Compound  Symmetry  experiment  Theory  Bulk modulus [GPa]
Cu10Sb3  P6_3/m, #176  -  DFT (r2SCAN)  115
LiRhBi2  Cmcm, #63  -  DFT (r2SCAN)  48
Ta4BS5  C2/m, #12  -  DFT (r2SCAN)  93
TaNbTe4  P1, #1  -  r²SCAN+rVV10  41
LiSbF6  R-3, #148  -  r²SCAN+rVV10  27
beta-BaV2(P2O7)2  -  -  r²SCAN+U  56
Ga2Se3  R-3m, #166  Ga2Se3 (Cc): bulk modulus = 51 GPa (powder, high-pressure X-ray diffraction)  r²SCAN+D4  39
Zr5BN4  I4/m, #87  -  DFT (r2SCAN)  240
La2NiRh2  Cmce  -  DFT (r2SCAN)  103
Sr3Pd2O5  Immm  -  DFT (r2SCAN)  114
BaPd2Zn3  P6/mmm, #191  -  DFT (r2SCAN)  79
Ag2MgSiSe4  Pc, #7  -  r²SCAN+rVV10  54